| compound | symmetry | system | theory | remark | result | measured |
|---|---|---|---|---|---|---|
| WO3 | Pbcn | -1% biaxial strain in the (001) plane | HSEsol | - | computed smallest direct gap 2.746 eV | unstrained WO3 (P21/c): smallest direct gap 3.5 eV (direct optical gap, photoelectrochemical) |
| BiPTe₂S₄ | #1 | - | DFT-PBEsol | - | energy of formation -0.09 eV/atom | - |
| ZrSeTe | #1 | - | r2SCAN+D3(BJ) | - | lattice constant a 7.554 Å; lattice constant b 7.657 Å; lattice constant c 7.761 Å; density 5.794 g/cm³; mean distance to the nearest neighbour 2.751 Å; shortest distance from Zr to another atom 2.666 Å | - |
| Cr3PtAu4 | P2/m | - | DFT-PBEsol | - | bulk modulus 161 GPa | - |
| Ag₃PS₄ | #31 | -2.4% [010] uniaxial strain | DFT (r2SCAN) | - | computed band gap 1.54 eV | unstrained Ag3PS4 (Pmn21): band gap 2.43 eV (powder, diffuse reflectance) |
| Cs3Ag2I | P4/mmm | - | MACE-MPA-0+D3(BJ) (machine-learned potential) | - | bulk modulus 11 GPa | - |
| Mg2Cd3S4Se | Imm2 | - | DFT (r2SCAN) | - | mean electron mass 0.21 m_e | - |
| LaPdCuZn | #160 | - | DFT (r2SCAN) | - | lattice constant a 4.359 Å; lattice constant c 14.62 Å; density 7.752 g/cm³; mean distance to the nearest neighbour 2.667 Å | - |
| V₄Mn | #87 | - | hybrid DFT (HSE06) | - | computed band gap 0.00 eV | - |
| Au₆In₂Bi | #12 | - | DFT-PBEsol | - | volume 19.5 Å³/atom | - |
| COTe | #160 | +2% [112̄0] uniaxial strain | rVV10 | - | energy relative to the unstrained cell 0.320 meV/atom; uniaxial stress, positive in tension 0.194 GPa | - |
| 10H-ZnS | P63mc | +2.25% shear strain between [11-20] and [1-100] | Stillinger-Weber (force field) | doubtful | energy relative to the unstrained cell 0.700 meV/atom; shear stress 0.512 GPa | - |